Computed values

Formula & Symmetry & System & Functional & Remark & Result & measured \\
\hline
2H-zinc sulfide & - & - & HSE06+D3(BJ) & - & calculated largest spacing between adjacent energy levels near the Fermi level 3.551 eV; calculated E_gap (HOMO-LUMO) 3.551 eV & band gap = 3.91 eV (2H, 2 K, gap at Gamma) \\
Li3Ga2 & R-3m, #166 & (0001) slab, 18.4 Å thick & DFT-LDA & - & work function φ 4.31 eV & - \\
CoNi2Si6 & I4/mmm, #139 & (100) slab, 3.8 Å thick & DFT (PBEsol) & doubtful: it includes the strain energy of another functional's geometry & surface energy γ 1.73 J/m^2 & - \\
MoS2 & - & Fe substituting for Mo in a sheet, 8.33% Fe & DFT-LDA & - & thickness between the outermost atoms 3.123 angstrom; average nearest-neighbor distance at the 6-coordinate dopant site 2.251 angstrom; relative variation of the area per atom -0.350 % & - \\
PdPt & - & (101) slab, t_film ≈ 11 Å, surface ∥ parent {111}_cubic, outermost Pd → Ni & WC & - & magnetic moment 0.36 Bohr magnetons per atom & - \\
rocksalt lead selenide & Fm-3m, #225 & (001) slab, 15.3 Å thick & DFT (PBEsol) & - & CBM depth below vacuum 3.87 eV & PbSe (Fm-3m): electron affinity = 4.2 eV \\
PdNiAg2 & Pmmm, #47 & (110) slab, 4.6 Å thick & DFT (PBE) & - & mean nearest-neighbour (NN) spacing 2.631 angstrom; film thickness measured between the outermost atomic centers 2.460 angstrom; shortest interatomic distance d_min 2.357 angstrom & - \\
Be2YN2Br & P-6m2 & - & DFT (PBEsol) & doubtful: it includes the strain energy of another functional's geometry & enthalpy of formation -0.94 eV/atom & - \\
SnSSe & C2/m & sheet, 2 layers & r2SCAN+rVV10 & - & CBM depth below vacuum 5.31 eV & - \\
Ti4NbN5 & I4/m, #87 & (100) slab, 10.2 Å thick & DFT (r2SCAN) & - & electronic density of states near the Fermi level (within about 0.2 eV) 0.412 states/eV per atom & - \\
hexagonal germanium dioxide & - & - & PBE+D3(BJ) & - & enthalpy of formation -1.53 eV/atom & formation enthalpy = -551 kJ/mol (hexagonal, 298 K) \\
WMoSe4 & C2/m, #12 & 2D form, 1-layer slab & GLLB-SC & - & calculated lowest direct bandgap 2.122 eV & bulk WMoSe4 (alloy, P63/mmc): smallest direct gap = 1.56 eV (optical absorption at room temperature) \\
Mg3Zn2O5 & Immm, #71 & (001) slab, 7.5 Å thick & DFT (PBEsol) & - & mean nearest-neighbour (NN) spacing 2.048 angstrom; film thickness measured between the outermost atomic centers 5.991 angstrom; shortest interatomic distance d_min 2.005 angstrom & - \\
hafnium titanate & P-42_1m, #113 & (100) slab, 9.4 Å thick & DFT (PBEsol) & - & mean nearest-neighbour (NN) spacing 1.888 angstrom; film thickness measured between the outermost atomic centers 9.095 angstrom; shortest interatomic distance d_min 1.808 angstrom & - \\
Si5C & I-4m2, #119 & (100) slab, d_slab = 7.1 Å, hydrogen termination & DFT (PBEsol) & - & CBM depth below vacuum 3.99 eV & - \\
NaScHgCd & P4mm & (110) surface, 4.9 Å film & revPBE & - & electronic density of states near the Fermi level (within about 0.2 eV) 0.992 states/eV per atom & - \\
hafnium oxide & - & (100) slab, thickness: approx. 10 Å & DFT (PBEsol) & - & ionisation energy 7.20 eV & - \\
Si3CGe2 & P3m1 & Ga substituting for Si (next to 3 C and 1 Ge), under +2.25% of biaxial strain in the (0001) plane (on the ordered crystal's own axes), 16.7% Ga & GFN1-xTB (tight binding) & - & electronic density of states near the Fermi level (within about 0.4 eV) 0.228 states/eV per atom & - \\
Cd6Hg2SeSTe6 & R3m, #160 & - & DFT-LDA & - & D_calc 6.480 g/cm³; mean nearest-neighbour (NN) spacing 2.662 angstrom; length of lattice vector a 8.924 angstrom; unit-cell parameter c 21.76 angstrom; mean bond length at the Se site for 4-fold coordination 2.645 angstrom; mean bond length at the S site for 4-fold coordination 2.566 angstrom & - \\
Ni2Au & C2/m, #12 & - & EAM (force field) & without LO-TO splitting & highest Γ-point phonon frequency 236 1/cm & - \\
chromium arsenide & Pnma, #62 & (100) slab, 8.4 Å thick & DFT (r2SCAN) & doubtful: it includes the strain energy of another functional's geometry & surface energy γ 1.41 J/m^2 & - \\
RuNi2Si6 & Immm & (001) surface, 17.5 Å film & DFT (r2SCAN) & - & work function φ 5.05 eV & - \\
WMoS3Te & P3m1, #156 & neutral point defect V_S (site 5 of 6), 36-atom supercell, referenced to the pure elements & PBE+D3(BJ) & - & E_f 3.49 eV & - \\
GeSc2SeTe3 & Imm2, #44 & (100) slab, 8.6 Å thick & DFT (PBEsol) & - & CBM depth below vacuum 4.25 eV & - \\